Calculated properties

NO2SrTa (P4mm, #99) by r²SCAN → static dielectric constant 33 [experiment: NO2SrTa (alloy, I4/mcm): static permittivity 80 (film, capacitance)]
Cl8InK2Tl (I-4, #82) by GGA-PBEsol → softest optical mode frequency at q = 0 (negative if unstable) 32.23 1/cm, orientationally averaged electronic relative permittivity εr,∞ 2.957, isotropically averaged refractive index n(λ → ∞) 1.720, ne − no -0.009